DFT results

* C7H5P (Pc), -0.5% uniaxial deformation along [010]: HSE06+D3 a-axis length 4.054 Å, cell parameter along the b axis 5.740 Å, lattice parameter c 13.97 Å, mass density 1.233 g/cm^3, average nearest-neighbor distance ⟨dNN⟩ 1.163 Å, minimum distance from P to its nearest neighbors 1.715 Å
* Sb (Pm-3m): r2SCAN meta-GGA a-axis length 3.094 Å, mass density 6.826 g/cm^3, average nearest-neighbor distance ⟨dNN⟩ 3.094 Å; vs experiment: a = 3.16 Å (diffraction); Sb (grey, R-3m): density 6.68 g/cm³ (293 K)
* FeGaAl (I4mm), at 6 GPa: HSE06 hybrid DFT a-axis length 2.969 Å, lattice parameter c 8.198 Å, mass density 7.009 g/cm^3, average nearest-neighbor distance ⟨dNN⟩ 2.450 Å, minimum distance from Ga to its nearest neighbors 2.474 Å, d_max from Ga to its first coordination shell 2.969 Å
* KRuBi2O6 (R3), (0001) biaxial strain, ε = -2.4%: DFT (PBEsol) a-axis length 5.628 Å, lattice parameter c 16.13 Å, mass density 7.365 g/cm^3, average nearest-neighbor distance ⟨dNN⟩ 2.069 Å, minimum distance from Bi to its nearest neighbors 2.190 Å, d_max from Bi to its first coordination shell 2.491 Å
* Ga3Al5N7P (P3m1): r2SCAN meta-GGA a-axis length 3.203 Å, lattice parameter c 21.05 Å, mass density 4.201 g/cm^3, average nearest-neighbor distance ⟨dNN⟩ 1.936 Å, minimum distance from Ga to its nearest neighbors 1.952 Å, d_max from Ga to its first coordination shell 2.195 Å
* ordered GeS0.5Se0.5 (Pmn2_1), (010) biaxial strain, ε = +0.8%: r2SCAN+rVV10 a-axis length 3.735 Å, cell parameter along the b axis 10.70 Å, lattice parameter c 4.521 Å, mass density 4.713 g/cm^3, average nearest-neighbor distance ⟨dNN⟩ 2.483 Å, minimum distance from S to its nearest neighbors 2.423 Å
* Fe2Ni12AlGa (I4/mmm): DFT (PBEsol) a-axis length 4.966 Å, lattice parameter c 13.98 Å, mass density 8.792 g/cm^3, average nearest-neighbor distance ⟨dNN⟩ 2.454 Å
* IrPt (I41/amd): DFT (PBEsol) a-axis length 3.870 Å, lattice parameter c 7.757 Å, mass density 22.15 g/cm^3, average nearest-neighbor distance ⟨dNN⟩ 2.736 Å, d_min(Pt–any atom) 2.736 Å
* ZnHg4Se2Te3 (I-4m2), (001) biaxial strain, ε = -0.5%: r2SCAN meta-GGA a-axis length 4.455 Å, lattice parameter c 31.89 Å, mass density 7.392 g/cm^3, average nearest-neighbor distance ⟨dNN⟩ 2.701 Å, minimum distance from Se to its nearest neighbors 2.700 Å, d_max from Se to its first coordination shell 2.702 Å
* CuGe2As3 (Cc), at 1.5 GPa: r2SCAN meta-GGA a-axis length 6.801 Å, cell parameter along the b axis 11.81 Å, lattice parameter c 6.818 Å, mass density 5.569 g/cm^3, average nearest-neighbor distance ⟨dNN⟩ 2.357 Å, minimum distance from Cu to its nearest neighbors 2.325 Å
* CaLa2SnO6 (R-3): HSE06 hybrid DFT a-axis length 5.957 Å, lattice parameter c 14.21 Å, mass density 6.074 g/cm^3, average nearest-neighbor distance ⟨dNN⟩ 2.148 Å
* V2CoNiSi2 (P-4m2), (001) biaxial strain, ε = -0.5%: DFT (PBEsol) a-axis length 3.798 Å, lattice parameter c 5.425 Å, mass density 5.850 g/cm^3, average nearest-neighbor distance ⟨dNN⟩ 2.316 Å, minimum distance from Co to its nearest neighbors 2.307 Å, d_max from Co to its first coordination shell 2.342 Å
* BaAuSn3 (I4mm), -3% biaxial strain in the (001) plane: r2SCAN meta-GGA a-axis length 4.907 Å, lattice parameter c 11.51 Å, mass density 8.272 g/cm^3, average nearest-neighbor distance ⟨dNN⟩ 2.935 Å, minimum distance from Ba to its nearest neighbors 3.659 Å, d_max from Ba to its first coordination shell 4.593 Å; vs experiment: unstrained BaAuSn3 (I4mm): a = 4.997, c = 11.111 Å (293 K, diffraction)
* TiTa5Ge3 (R3), (0001) biaxial strain, ε = -0.8%: r2SCAN meta-GGA a-axis length 5.686 Å, lattice parameter c 17.17 Å, mass density 12.13 g/cm^3, average nearest-neighbor distance ⟨dNN⟩ 2.615 Å, minimum distance from Ti to its nearest neighbors 2.599 Å, d_max from Ti to its first coordination shell 2.837 Å
* CuInTe2 (I-42d), -1% biaxial strain in the (001) plane: HSE06 hybrid DFT a-axis length 6.185 Å, lattice parameter c 12.65 Å, mass density 5.950 g/cm^3, average nearest-neighbor distance ⟨dNN⟩ 2.651 Å, minimum distance from Cu to its nearest neighbors 2.600 Å, d_max from Cu to its first coordination shell 2.600 Å; vs experiment: unstrained CuInTe2 (I-42d): a = 6.184, c = 12.371 Å (X-ray diffraction); unstrained CuInTe2 (chalcopyrite, I-42d): density 6.1 g/cm³
* Fe3Al2B2 (Cmmm): DFT (PBEsol) a-axis length 2.891 Å, cell parameter along the b axis 16.43 Å, lattice parameter c 2.828 Å, mass density 6.009 g/cm^3, average nearest-neighbor distance ⟨dNN⟩ 2.101 Å
* orthorhombic caesium lead bromide, (010) biaxial strain, ε = -0.5%: r2SCAN meta-GGA a-axis length 9.801 Å, cell parameter along the b axis 4.630 Å, lattice parameter c 16.86 Å, mass density 5.035 g/cm^3, average nearest-neighbor distance ⟨dNN⟩ 3.115 Å, minimum distance from Pb to its nearest neighbors 2.864 Å; vs experiment: CsPbBr3 (perovskite, Pnma): a = 5.874 Å (on the paper's own axes); unstrained CsPbBr3 (orthorhombic, Pnma): density 4.87 g/cm³ (300 K)
* HgZn3S2Se2 (R3m), (0001) biaxial strain, ε = -1%: HSE06 hybrid DFT a-axis length 3.956 Å, lattice parameter c 40.03 Å, mass density 5.683 g/cm^3, average nearest-neighbor distance ⟨dNN⟩ 2.409 Å, minimum distance from S to its nearest neighbors 2.339 Å, d_max from S to its first coordination shell 2.399 Å
* C12H8O2S (C2/c): HSE06+D3 a-axis length 9.911 Å, cell parameter along the b axis 13.78 Å, lattice parameter c 7.057 Å, mass density 1.491 g/cm^3, average nearest-neighbor distance ⟨dNN⟩ 1.180 Å, β angle of the conventional unit cell 90.61 °; vs experiment: a = 10.043, b = 13.844, c = 7.024 Å (single crystal, 173 K, single-crystal X-ray diffraction, on the paper's own axes)
* NbW3Se6Te2 (P-6m2), +0.8% uniaxial deformation along [1-100]: r2SCAN+D3(BJ) a-axis length 3.370 Å, lattice parameter c 26.97 Å, mass density 8.649 g/cm^3, average nearest-neighbor distance ⟨dNN⟩ 2.596 Å, minimum distance from Se to its nearest neighbors 2.540 Å, d_max from Se to its first coordination shell 2.549 Å
* Ba4Ta2O9 (P6_3/m), -1.2% uniaxial deformation along [1-100]: r2SCAN meta-GGA a-axis length 6.048 Å, lattice parameter c 16.60 Å, mass density 6.613 g/cm^3, average nearest-neighbor distance ⟨dNN⟩ 2.149 Å, minimum distance from Ta to its nearest neighbors 1.889 Å, d_max from Ta to its first coordination shell 1.891 Å; vs experiment: unstrained Ba4Ta2O9 (P63/m): a = 6.189, c = 16.128 Å (diffraction)
* chalcopyrite magnesium silicon arsenide: r2SCAN meta-GGA a-axis length 5.911 Å, lattice parameter c 10.70 Å, mass density 3.593 g/cm^3, average nearest-neighbor distance ⟨dNN⟩ 2.424 Å; vs experiment: a = 5.908, c = 10.6 Å
* Ru3CoNiAl5 (P4mm): r2SCAN meta-GGA a-axis length 2.954 Å, lattice parameter c 14.48 Å, mass density 7.304 g/cm^3, average nearest-neighbor distance ⟨dNN⟩ 2.530 Å, minimum distance from Ru to its nearest neighbors 2.521 Å, d_max from Ru to its first coordination shell 3.040 Å
* Ga2Al4P3Sb3 (P-4m2), (001) biaxial strain, ε = -3.6%: HSE06 hybrid DFT a-axis length 3.954 Å, lattice parameter c 18.04 Å, mass density 4.155 g/cm^3, average nearest-neighbor distance ⟨dNN⟩ 2.436 Å, minimum distance from Ga to its nearest neighbors 2.391 Å, d_max from Ga to its first coordination shell 2.576 Å
* As8Te3 (R-3m), at 0.5 GPa: r2SCAN+D3(BJ) a-axis length 3.879 Å, lattice parameter c 60.29 Å, mass density 6.227 g/cm^3, average nearest-neighbor distance ⟨dNN⟩ 2.673 Å, minimum distance from As to its nearest neighbors 2.556 Å, d_max from As to its first coordination shell 2.940 Å
* Mg2In4AlZnSn4 (I222), (010) biaxial strain, ε = -1.5%: r2SCAN meta-GGA a-axis length 6.387 Å, cell parameter along the b axis 6.549 Å, lattice parameter c 13.94 Å, mass density 6.125 g/cm^3, average nearest-neighbor distance ⟨dNN⟩ 2.902 Å, minimum distance from In to its nearest neighbors 2.945 Å
* LiLuF4 (I41/a): r2SCAN meta-GGA a-axis length 5.109 Å, lattice parameter c 10.54 Å, mass density 6.227 g/cm^3, average nearest-neighbor distance ⟨dNN⟩ 1.932 Å; vs experiment: a = 5.126, c = 10.53 Å (scheelite, single crystal), density 6.15 g/cm³
* Zr3TaMn8 (R3m), ISPIN = 1: DFT (PBEsol) a-axis length 4.851 Å, lattice parameter c 23.78 Å, mass density 9.190 g/cm^3, average nearest-neighbor distance ⟨dNN⟩ 2.547 Å
* Ti5In4 (I4/mmm): DFT (PBEsol) a-axis length 10.09 Å, lattice parameter c 3.273 Å, mass density 6.965 g/cm^3, average nearest-neighbor distance ⟨dNN⟩ 2.836 Å
* stannite Cu2HgSiTe4 (I-42m), at 1 GPa: HSE06 hybrid DFT a-axis length 6.116 Å, lattice parameter c 11.84 Å, mass density 6.496 g/cm^3, average nearest-neighbor distance ⟨dNN⟩ 2.577 Å, minimum distance from Te to its nearest neighbors 2.528 Å, d_max from Te to its first coordination shell 2.830 Å; vs experiment: Cu2HgSiTe4 (tetragonal, I-42m) at ambient pressure: a = 6.092, c = 11.831 Å, density 6.5416 g/cm³ (calculated from X-ray cell)
* GeRuSi (Pnma): r2SCAN meta-GGA a-axis length 5.933 Å, cell parameter along the b axis 4.287 Å, lattice parameter c 6.962 Å, mass density 7.569 g/cm^3, average nearest-neighbor distance ⟨dNN⟩ 2.452 Å
* L12 TiRh3: r2SCAN meta-GGA a-axis length 3.825 Å, mass density 10.58 g/cm^3, average nearest-neighbor distance ⟨dNN⟩ 2.705 Å, minimum distance from Ti to its nearest neighbors 2.705 Å, d_max from Ti to its first coordination shell 2.705 Å; vs experiment: a = 3.821 Å (AuCu3 type), density 10.51 g/cm³